First-principles data

GGA-PBEsol gives Bi2Ba5O9Br2 (#155) a magnetic moment per atom of 0.00 μ_B/atom. r2SCAN+rVV10 gives YHBr2 (#194) a calculated bandgap of 4.00 eV. r²SCAN gives Y2InGe2 (P4/mbm) a volume per atom of 22.8 Å^3/atom. r²SCAN gives Hf2Re3Ir (P63/mmc) a ΔEf of -0.53 eV/atom. r²SCAN gives AlCrTiC (#187) a bulk elastic modulus of 146 GPa. GGA-PBE predicts that PrNi2Ge2 (P4/nmm) has a mass density of 7.85 g/cm³, an energy relative to competing phases of -56 meV atom⁻¹ and a density of states at the Fermi level of 0.65 per eV per atom. GGA-PBE predicts that Ni2ScSi5 (#65) has a ΔEf of -0.46 eV/atom. In experiments on KCl (Fm-3m), the volume is 31.08 Å³/atom (298 K, diffraction). r²SCAN gives CsCl-type KCl a volume per atom of 26.8 Å^3/atom.